{"compound": "rock-salt NaF", "method": "DFT-PBEsol", "Hill-averaged shear modulus G_H [GPa]": 31.49, "aggregate Young's modulus Y (VRH) [GPa]": 77.74, "single-crystal elastic constant C11 [GPa]": 102.8, "single-crystal elastic constant C12 [GPa]": 21.77, "single-crystal elastic constant C44 [GPa]": 26.59, "measured": "shear modulus = 31 GPa (polycrystal, 298 K), Young's modulus = 77 GPa (cubic, 293 K, polycrystal average from single-crystal data), C11 = 97 GPa (295 K), C12 = 22.9 GPa (4.2 K), C44 = 28.1 GPa (cubic, single crystal, 298 K)"}
{"compound": "ZrHf₃N₄", "space_group": "Pm3̄m", "method": "PET-OMAD-S (machine-learned potential)", "Hill-averaged shear modulus G_H [GPa]": 154.4, "aggregate Young's modulus Y (VRH) [GPa]": 387.4, "highest zone-center phonon frequency of the computed cell [cm⁻¹]": 531.7, "mixing energy relative to ZrN and HfN in the Fm3̄m structure [meV/atom]": -0.516, "Poisson's ratio (Voigt–Reuss–Hill average)": 0.255, "aggregate compressional wave velocity V_P [km/s]": 6.160}
{"compound": "inverse perovskite Sr₃NSb", "system": "under biaxial strain of +2.4% in the (111) plane", "method": "DFT-PBEsol", "Hill-averaged shear modulus G_H [GPa]": 38.10, "aggregate Young's modulus Y (VRH) [GPa]": 88.28, "strain energy [meV/atom]": 10.46, "avg. in-plane stress (+ = tension) [GPa]": 2.539, "Poisson's ratio (Voigt–Reuss–Hill average)": 0.159}
{"compound": "KRbH₂", "space_group": "P4/mmm", "method": "DFT-PBE", "Hill-averaged shear modulus G_H [GPa]": 9.39, "aggregate Young's modulus Y (VRH) [GPa]": 22.51, "highest zone-center phonon frequency of the computed cell [cm⁻¹]": 621.2, "mixing energy relative to KH and RbH in the Fm3̄m structure [meV/atom]": 8.493, "Poisson's ratio (Voigt–Reuss–Hill average)": 0.199, "aggregate compressional wave velocity V_P [km/s]": 3.481}
{"compound": "Si₃GeO₈", "space_group": "Immm", "method": "PET-OMAD-S (machine-learned potential)", "Hill-averaged shear modulus G_H [GPa]": 185.2, "aggregate Young's modulus Y (VRH) [GPa]": 451.6, "highest zone-center phonon frequency of the computed cell [cm⁻¹]": 893.0, "mixing energy relative to GeO₂ and SiO₂ in the P42/mnm structure [meV/atom]": 18.85, "Poisson's ratio (Voigt–Reuss–Hill average)": 0.219, "aggregate compressional wave velocity V_P [km/s]": 10.38}
{"compound": "CSi7", "space_group": "P-4m2", "method": "PET-OMAD-S (machine-learned potential)", "Hill-averaged shear modulus G_H [GPa]": 59.12, "aggregate Young's modulus Y (VRH) [GPa]": 149.3, "single-crystal elastic constant C11 [GPa]": 189.2, "single-crystal elastic constant C12 [GPa]": 51.18, "single-crystal elastic constant C13 [GPa]": 72.39, "single-crystal elastic constant C33 [GPa]": 174.5}
{"compound": "NbMo3N4", "space_group": "P-6m2", "method": "MACE-MPA-0 (machine-learned potential)", "Hill-averaged shear modulus G_H [GPa]": 194.7, "aggregate Young's modulus Y (VRH) [GPa]": 501.5, "single-crystal elastic constant C11 [GPa]": 623.4, "single-crystal elastic constant C12 [GPa]": 255.5, "single-crystal elastic constant C13 [GPa]": 244.0, "single-crystal elastic constant C33 [GPa]": 837.7}
{"compound": "zinc-blende ZnSe", "space_group": "F-43m", "method": "DFT-PBEsol", "Hill-averaged shear modulus G_H [GPa]": 29.10, "aggregate Young's modulus Y (VRH) [GPa]": 76.07, "single-crystal elastic constant C11 [GPa]": 90.04, "single-crystal elastic constant C12 [GPa]": 53.43, "single-crystal elastic constant C44 [GPa]": 39.71, "Poisson's ratio (Voigt–Reuss–Hill average)": 0.307, "measured": "shear modulus = 29.1 GPa, Young's modulus = 68.9 GPa, C11 = 85.9 GPa (298 K), C12 = 48.81 GPa (cubic, single crystal, 298 K), C44 = 39.84 GPa (cubic, single crystal, 300 K, ultrasonic), Poisson's ratio = 0.28 (polycrystal, CVD)"}
{"compound": "Cu₂AlTi", "space_group": "P4mm", "method": "MACE-MPA-0 (machine-learned potential)", "Hill-averaged shear modulus G_H [GPa]": 51.41, "aggregate Young's modulus Y (VRH) [GPa]": 135.9, "single-crystal elastic constant C11 [GPa]": 157.3, "single-crystal elastic constant C12 [GPa]": 106.0, "single-crystal elastic constant C13 [GPa]": 115.0, "single-crystal elastic constant C33 [GPa]": 156.5}
{"compound": "half-Heusler BiPtY", "method": "DFT-PBEsol", "Hill-averaged shear modulus G_H [GPa]": 45.55, "aggregate Young's modulus Y (VRH) [GPa]": 118.5, "single-crystal elastic constant C11 [GPa]": 159.5, "single-crystal elastic constant C12 [GPa]": 68.77, "single-crystal elastic constant C44 [GPa]": 45.67, "Poisson's ratio (Voigt–Reuss–Hill average)": 0.301}
{"compound": "rock-salt CsCl", "space_group": "Fm3̄m", "method": "DFT (LDA)", "Hill-averaged shear modulus G_H [GPa]": 7.49, "aggregate Young's modulus Y (VRH) [GPa]": 19.93, "single-crystal elastic constant C11 [GPa]": 47.11, "single-crystal elastic constant C12 [GPa]": 5.84, "single-crystal elastic constant C44 [GPa]": 3.19, "measured": "CsCl (cubic, Pm-3m): shear modulus = 10 GPa (polycrystal, 293 K), Young's modulus = 25 GPa (293 K, polycrystal average from single-crystal data)"}
{"compound": "CdSr₃O₄", "space_group": "Pm3̄m", "method": "DFT-PBEsol", "Hill-averaged shear modulus G_H [GPa]": 59.28, "aggregate Young's modulus Y (VRH) [GPa]": 148.6, "highest zone-center phonon frequency of the computed cell [cm⁻¹]": 330.1, "Poisson's ratio (Voigt–Reuss–Hill average)": 0.254, "aggregate compressional wave velocity V_P [km/s]": 5.604, "transverse wave speed c_T in a polycrystalline solid [km/s]": 3.220}
{"compound": "KF", "space_group": "Fm3̄m", "method": "PET-OMAD-S (machine-learned potential)", "Hill-averaged shear modulus G_H [GPa]": 17.92, "aggregate Young's modulus Y (VRH) [GPa]": 45.15, "single-crystal elastic constant C11 [GPa]": 66.10, "single-crystal elastic constant C12 [GPa]": 13.95, "single-crystal elastic constant C44 [GPa]": 13.88, "Poisson's ratio (Voigt–Reuss–Hill average)": 0.260, "measured": "shear modulus = 16.88 GPa (rock salt, 298 K, Hill average of single-crystal constants, ultrasonic pulse), Young's modulus = 41 GPa, C11 = 65.6 GPa (NaCl type, single crystal, 298 K), C12 = 15.2 GPa (single crystal, 300 K), C44 = 12.32 GPa (cubic, single crystal, 295 K), Poisson's ratio = 0.28"}
{"compound": "antifluorite Mg₂Ge", "space_group": "Fm3̄m", "method": "DFT-PBEsol", "Hill-averaged shear modulus G_H [GPa]": 43.36, "aggregate Young's modulus Y (VRH) [GPa]": 102.2, "single-crystal elastic constant C11 [GPa]": 112.3, "single-crystal elastic constant C12 [GPa]": 23.24, "single-crystal elastic constant C44 [GPa]": 42.58, "Poisson's ratio (Voigt–Reuss–Hill average)": 0.178, "measured": "shear modulus = 46.9 GPa (single crystal, isotropic average of measured single-crystal elastic constants), C11 = 117.9 GPa (sound velocities), C12 = 23 GPa (sound velocities), C44 = 46.5 GPa (sound velocities)"}
{"compound": "Al₅RuTa₂", "space_group": "P4/mmm", "method": "MACE-MPA-0 (machine-learned potential)", "Hill-averaged shear modulus G_H [GPa]": 59.11, "aggregate Young's modulus Y (VRH) [GPa]": 159.2, "single-crystal elastic constant C11 [GPa]": 219.3, "single-crystal elastic constant C12 [GPa]": 192.1, "single-crystal elastic constant C13 [GPa]": 113.5, "single-crystal elastic constant C33 [GPa]": 278.0}
{"compound": "MoP", "space_group": "P-6m2", "method": "PET-OMAD-S (machine-learned potential)", "Hill-averaged shear modulus G_H [GPa]": 111.8, "aggregate Young's modulus Y (VRH) [GPa]": 286.5, "single-crystal elastic constant C11 [GPa]": 301.5, "single-crystal elastic constant C12 [GPa]": 126.4, "single-crystal elastic constant C13 [GPa]": 185.7, "single-crystal elastic constant C33 [GPa]": 427.5}
{"compound": "ZnCdSSe", "space_group": "P3m1", "method": "DFT-PBEsol", "Hill-averaged shear modulus G_H [GPa]": 21.33, "aggregate Young's modulus Y (VRH) [GPa]": 57.50, "single-crystal elastic constant C11 [GPa]": 91.22, "single-crystal elastic constant C12 [GPa]": 49.90, "single-crystal elastic constant C13 [GPa]": 42.90}
{"compound": "HgAs₂O₆", "space_group": "P3̄1m", "method": "PET-OMAD-S (machine-learned potential)", "Hill-averaged shear modulus G_H [GPa]": 42.41, "aggregate Young's modulus Y (VRH) [GPa]": 114.9, "single-crystal elastic constant C11 [GPa]": 287.0, "single-crystal elastic constant C12 [GPa]": 138.8, "single-crystal elastic constant C13 [GPa]": 72.79, "single-crystal elastic constant C33 [GPa]": 146.6}
{"compound": "CaCN2", "space_group": "R-3m", "method": "DFT-PBEsol", "Hill-averaged shear modulus G_H [GPa]": 19.29, "aggregate Young's modulus Y (VRH) [GPa]": 53.31, "single-crystal elastic constant C11 [GPa]": 103.7, "single-crystal elastic constant C12 [GPa]": 38.32, "single-crystal elastic constant C13 [GPa]": 56.82}
{"compound": "LiPdIn2", "space_group": "Fm-3m", "method": "PET-OMAD-S (machine-learned potential)", "Hill-averaged shear modulus G_H [GPa]": 25.79, "aggregate Young's modulus Y (VRH) [GPa]": 69.69, "single-crystal elastic constant C11 [GPa]": 88.80, "single-crystal elastic constant C12 [GPa]": 72.63, "single-crystal elastic constant C44 [GPa]": 53.14, "Poisson's ratio (Voigt–Reuss–Hill average)": 0.351}
{"compound": "rock-salt AgCl", "system": "initial structure: rock salt", "method": "DFT-PBEsol", "Hill-averaged shear modulus G_H [GPa]": 7.82, "aggregate Young's modulus Y (VRH) [GPa]": 22.42, "single-crystal elastic constant C11 [GPa]": 78.08, "single-crystal elastic constant C12 [GPa]": 46.24, "single-crystal elastic constant C44 [GPa]": 4.64, "Poisson's ratio (Voigt–Reuss–Hill average)": 0.434, "measured": "shear modulus = 8.1 GPa (rock salt, 300 K, Hill average of single-crystal constants, ultrasonic pulse), Young's modulus = 19.98 GPa (face centered cubic), C11 = 60.1 GPa (single crystal, 293 K, ultrasonic), C12 = 39.1 GPa (at a low temperature, from ultrasonic speeds of sound, on a single crystal), C44 = 6.18 GPa (single crystal, 300 K), Poisson's ratio = 0.413 (rock salt, 300 K, Hill average of single-crystal constants, ultrasonic pulse)"}
{"compound": "InGa₂As₂Sb", "space_group": "I4̄m2", "method": "DFT-PBEsol", "Hill-averaged shear modulus G_H [GPa]": 31.99, "aggregate Young's modulus Y (VRH) [GPa]": 80.97, "single-crystal elastic constant C11 [GPa]": 105.2, "single-crystal elastic constant C12 [GPa]": 23.80, "single-crystal elastic constant C13 [GPa]": 42.85, "single-crystal elastic constant C33 [GPa]": 88.36}
{"compound": "Sr₂PI", "space_group": "R3̄m", "method": "PET-OMAD-S (machine-learned potential)", "Hill-averaged shear modulus G_H [GPa]": 18.10, "aggregate Young's modulus Y (VRH) [GPa]": 45.00, "single-crystal elastic constant C11 [GPa]": 59.50, "single-crystal elastic constant C12 [GPa]": 14.76, "single-crystal elastic constant C13 [GPa]": 18.25, "single-crystal elastic constant C33 [GPa]": 43.17}
{"compound": "TiMoC", "space_group": "I-4m2", "method": "PET-OMAD-S (machine-learned potential)", "Hill-averaged shear modulus G_H [GPa]": 81.47, "aggregate Young's modulus Y (VRH) [GPa]": 212.5, "single-crystal elastic constant C11 [GPa]": 415.8, "single-crystal elastic constant C12 [GPa]": 127.0, "single-crystal elastic constant C13 [GPa]": 124.2, "single-crystal elastic constant C33 [GPa]": 181.4}
{"compound": "VTaN₂", "space_group": "Pmm2", "method": "PET-OMat-S (machine-learned potential)", "Hill-averaged shear modulus G_H [GPa]": 223.4, "aggregate Young's modulus Y (VRH) [GPa]": 547.3, "Poisson's ratio (Voigt–Reuss–Hill average)": 0.225, "aggregate compressional wave velocity V_P [km/s]": 7.580, "transverse wave speed c_T in a polycrystalline solid [km/s]": 4.516, "elastic Debye temperature θ_D [K]": 694.3}
{"compound": "rutile OsO₂", "method": "DFT-PBEsol", "Hill-averaged shear modulus G_H [GPa]": 94.73, "aggregate Young's modulus Y (VRH) [GPa]": 258.3, "single-crystal elastic constant C11 [GPa]": 333.5, "single-crystal elastic constant C12 [GPa]": 299.7, "single-crystal elastic constant C13 [GPa]": 239.4, "single-crystal elastic constant C33 [GPa]": 692.7}
{"compound": "HfTiCAs", "space_group": "P4/mmm", "method": "SevenNet-0 (machine-learned potential)", "Hill-averaged shear modulus G_H [GPa]": 83.92, "aggregate Young's modulus Y (VRH) [GPa]": 219.7, "single-crystal elastic constant C11 [GPa]": 269.2, "single-crystal elastic constant C12 [GPa]": 183.2, "single-crystal elastic constant C13 [GPa]": 85.60, "single-crystal elastic constant C33 [GPa]": 493.2}
{"compound": "antifluorite Mg₂Si", "system": "uniaxial strain ε = +0.8% along [111]", "method": "DFT-PBEsol", "Hill-averaged shear modulus G_H [GPa]": 43.94, "aggregate Young's modulus Y (VRH) [GPa]": 104.0, "strain energy [meV/atom]": 0.430, "σ_uniaxial (tensile > 0) [GPa]": 0.835, "Poisson's ratio (Voigt–Reuss–Hill average)": 0.184, "aggregate compressional wave velocity V_P [km/s]": 7.522, "measured": "unstrained Mg2Si (Fm-3m): shear modulus = 47.6 GPa (single crystal, isotropic average of measured single-crystal elastic constants), Poisson's ratio = 0.18; unstrained Mg2Si (antifluorite, Fm-3m): Young's modulus = 120 GPa"}
{"compound": "KCs₃Br₄", "space_group": "Pm3̄m", "method": "DFT-PBEsol", "Hill-averaged shear modulus G_H [GPa]": 5.99, "aggregate Young's modulus Y (VRH) [GPa]": 15.56, "highest zone-center phonon frequency of the computed cell [cm⁻¹]": 87.37, "mixing energy relative to KBr and CsBr in the Fm3̄m structure [meV/atom]": 21.03, "Poisson's ratio (Voigt–Reuss–Hill average)": 0.299, "aggregate compressional wave velocity V_P [km/s]": 2.432}
{"compound": "KO₃Br", "space_group": "R3m", "method": "DFT-PBEsol", "Hill-averaged shear modulus G_H [GPa]": 14.60, "aggregate Young's modulus Y (VRH) [GPa]": 35.66, "single-crystal elastic constant C11 [GPa]": 48.69, "single-crystal elastic constant C12 [GPa]": 14.63, "single-crystal elastic constant C13 [GPa]": 13.37}
{"compound": "wurtzite BP", "space_group": "P6₃mc", "system": "at 16 GPa", "method": "PET-OMAD-S (machine-learned potential)", "Hill-averaged shear modulus G_H [GPa]": 146.7, "aggregate Young's modulus Y (VRH) [GPa]": 360.6, "single-crystal elastic constant C11 [GPa]": 429.3, "single-crystal elastic constant C12 [GPa]": 132.8, "single-crystal elastic constant C13 [GPa]": 91.13, "single-crystal elastic constant C33 [GPa]": 509.7, "measured": "BP (F-43m) at ambient pressure: shear modulus = 136 GPa, Young's modulus = 324 GPa"}
{"compound": "PbFCl-type SrFBr", "method": "PET-OMAD-S (machine-learned potential)", "Hill-averaged shear modulus G_H [GPa]": 22.65, "aggregate Young's modulus Y (VRH) [GPa]": 57.78, "single-crystal elastic constant C11 [GPa]": 82.95, "single-crystal elastic constant C12 [GPa]": 27.80, "single-crystal elastic constant C13 [GPa]": 33.29, "single-crystal elastic constant C33 [GPa]": 45.66, "measured": "C11 = 88.7 GPa, C13 = 35 GPa, C33 = 53.3 GPa"}